DFT results

Q: What does r2SCAN give for Sc₆As₅P (C2/m)?
A: The V/N is 20.2 Å³/atom.

Task: estimate the r2SCAN result for Ni₅SiSb (P4/mmm).
Answer: V/N 12.3 Å³/atom

Task: estimate the r2SCAN result for NaBr₂F₈ (I422).
Answer: V/N 15.8 Å³/atom

Q: What does r²SCAN+rVV10 give for C10H9N3O2 (P-1)?
A: The V/N is 9.3 Å³/atom.
Experiment gives it a volume of 9.86 Å³/atom (100 K, diffraction).

Task: estimate the r²SCAN+rVV10 result for SrCuScTe₃ (P2₁/m).
Answer: V/N 28.5 Å³/atom

Q: What does r2SCAN give for NaCd₂ScF₈ (Cmmm)?
A: The V/N is 14.5 Å³/atom.

Q: What does r2SCAN give for CaZrTaIr₂ (I-4m2)?
A: The V/N is 21.4 Å³/atom.

Q: What does r2SCAN give for Cs₃Rh₂O₆ (R-3)?
A: The V/N is 19.5 Å³/atom.

Q: What does r²SCAN+rVV10 give for barium titanium selenide (BaTiSe₃) (Cc)?
A: The V/N is 26.1 Å³/atom.

Task: estimate the r²SCAN+rVV10 result for RbAl(NH₂)₄ (P4/n).
Answer: V/N 9.5 Å³/atom
Measurements on it find a volume of 10.55 Å³/atom (diffraction).

Task: estimate the r²SCAN+rVV10 result for Y₂SiI₂ (R-3m).
Answer: V/N 32.3 Å³/atom

Q: What does r2SCAN give for MgNi₂Sn₂ (Pmmn)?
A: The V/N is 17.2 Å³/atom.

Task: estimate the r2SCAN result for Sc₄InSnN (Cmcm).
Answer: V/N 20.5 Å³/atom

Task: estimate the r2SCAN result for La₇Co₃ (P6₃mc).
Answer: V/N 27.2 Å³/atom

Q: What does r2SCAN give for CaZn₃Ge₂ (C2/m)?
A: The V/N is 18.6 Å³/atom.

Task: estimate the r2SCAN result for Ta₃WMn₂ (P4/mmm).
Answer: V/N 15.1 Å³/atom